| Compound | Space group | System | Method | Result | lab value |
|---|---|---|---|---|---|
| Sr2Sc3InO8 | Cm | biaxial ε_∥ = +1.5%, (100) plane | hybrid DFT (HSE06) | lowest zone-center optical phonon frequency (negative if imaginary) 79.20 1/cm | - |
| zinc tin antimonide | P-4m2 | - | DFT (PBEsol) | lowest zone-center optical phonon frequency (negative if imaginary) 43.62 1/cm; average κ_L at 300 K 12.10 W m⁻¹ K⁻¹; phonon thermal conductivity perpendicular to the c-axis at 300 K 12.30 W m⁻¹ K⁻¹; lattice contribution to the c-axis thermal conductivity at 300 K 11.72 W m⁻¹ K⁻¹; direction-averaged lattice contribution to the thermal conductivity at 300 K with every element isotopically pure 12.40 W m⁻¹ K⁻¹ | ZnSnSb2 (I-42d): thermal conductivity = 4.1 W/(m K) (polycrystal, 85% dense, 295 K, less the electrons' part, laser flash) |